tetragonal Tl3PbBr5: calculated and measured properties

Volume: lab: 34.10 Å³/atom (diffraction) | calculated: r²SCAN+rVV10 32.17 Å³/atom